DFT results

compound, space group, case, expt., functional, remark, ω_max(Γ) [cm^-1]
Sc3C2, P-3m1, -, -, DFT-PBEsol, without LO-TO splitting, 596
Ga₂SSe₂, Imm2, -, -, DFT-PBEsol, without LO-TO splitting, 376
CuSrO₂, P4/mmm, cell parameters taken from CaCuO₂, "unstrained CuSrO2 (Cmcm): highest zone-centre phonon 580 cm⁻¹ (single crystal, polarized far-infrared reflectivity fit)", DFT-PBEsol, without LO-TO splitting, 583
Zn₃Hg₂Se₄Te, R3m, -, -, MACE-MPA-0 (machine-learned potential), without LO-TO splitting, 208